{"formula": "orthorhombic Ta6AlC4", "sg": "Cmcm, No. 63", "xc": "r2SCAN", "shear modulus [GPa]": 153, "Young's modulus [GPa]": 382}
{"formula": "Er4CdS2", "sg": "Cmcm", "case": "(130) surface", "xc": "r2SCAN", "surface energy [J/m2]": 0.92}
{"formula": "trigonal Y6C3Te2", "sg": "P-3m1, No. 164", "xc": "rev-vdW-DF2", "volume [Å³/atom]": 22.3}
{"formula": "rhombohedral LiTaTeO6", "sg": "R3, No. 146", "xc": "DD-RSH-CAM with spin-orbit coupling", "calculated excess of the least direct gap over the band gap by DD-RSH-CAM [eV]": 0.31}
{"formula": "orthorhombic Pd3Pb2P", "sg": "Cmc21, No. 36", "xc": "r2SCAN", "formation energy [eV/atom]": -0.38}
{"formula": "MoGe2", "sg": "Pnma", "xc": "r2SCAN", "spin polarisation of the current, negative for the minority spin [%]": 0.00, "lowest plasma frequency of any direction [eV]": 1.26, "highest plasma frequency of any direction [eV]": 1.31, "resistivity times mean free path [10⁻¹⁶ Ω m²]": 101.0, "resistivity times mean free path, along the best axis [10⁻¹⁶ Ω m²]": 90.8, "resistivity times mean free path, along the worst axis [10⁻¹⁶ Ω m²]": 108.4}
{"formula": "hexagonal Ti5Ge3", "sg": "P63/mcm, No. 193", "xc": "anisotropic Eliashberg theory in PBEsol", "superconducting temperature by anisotropic Eliashberg theory [K]": 0.0}
{"formula": "tetragonal NaLa5Te8", "sg": "I-4, No. 82", "xc": "HSE06", "lattice thermal conductivity along a at 300 K by the Boltzmann equation in HSE06 [W/(m K)]": 0.94, "lattice thermal conductivity along b at 300 K by the Boltzmann equation in HSE06 [W/(m K)]": 0.94, "lattice thermal conductivity along c at 300 K by the Boltzmann equation in HSE06 [W/(m K)]": 1.01, "free path beyond which half of the heat is carried at 300 K by the Boltzmann equation in HSE06 [nm]": 13.9, "mean lattice thermal conductivity with one isotope of each element at 300 K by the Boltzmann equation in HSE06 [W/(m K)]": 0.96, "share of the heat-carrying phonons' scattering that is by four-phonon collisions at 300 K by the Boltzmann equation in HSE06 [%]": 11.0}
{"formula": "trigonal Ti5Mn7", "sg": "P-3m1, No. 164", "xc": "r2SCAN, for the best-conducting or the mean polarisation", "remark": "above a zero of ε1 at 0.50 eV that is too damped to count", "energy of the lowest plasmon for the best-conducting or the mean polarisation [eV]": 10.82}
{"formula": "rhombohedral Tl3AsS3", "sg": "R3m, No. 160", "xc": "r2SCAN+rVV10", "formation energy [eV/atom]": -0.39}
{"formula": "tetragonal EuIr4In2Ge4", "sg": "I-42m, No. 121", "xc": "r2SCAN", "formation energy [eV/atom]": -0.56}
{"formula": "RbBiS2", "sg": "R-3m", "xc": "AMSET without the carriers' screening of phonons (r2SCAN's bands fitted to HSE06's, with spin-orbit coupling)", "mobility of electrons at 900 K by AMSET [cm²/(V s)]": 8, "peak power factor with electrons at 900 K by AMSET [μW/(cm K²)]": 2.7, "Seebeck coefficient with 10¹⁹ electrons per cm³ at 900 K by AMSET [μV/K]": -338, "peak figure of merit with electrons at 900 K for an assumed lattice": 0.21, "mobility of electrons at 900 K by AMSET along the second-best axis [cm²/(V s)]": 11, "rate at which polar phonons scatter electrons in the pure crystal at 900 K [per ps]": 527.6}
{"formula": "tetragonal dinickel boride", "sg": "I4/mcm, No. 140", "xc": "r2SCAN+rVV10", "volume [Å³/atom]": 8.5, "measured": "volume 8.82 Å³/atom (diffraction)"}
{"formula": "trigonal SrZn7O8 (11-20) surface", "sg": "P3m1, No. 156", "xc": "r2SCAN", "surface energy [J/m2]": 0.64}
{"formula": "HfTiC2", "sg": "R-3m", "xc": "r2SCAN", "formation energy [eV/atom]": -0.99}
{"formula": "orthorhombic ZrMoMn", "sg": "Imma, No. 74", "xc": "r2SCAN", "shear modulus [GPa]": 65, "Young's modulus [GPa]": 171}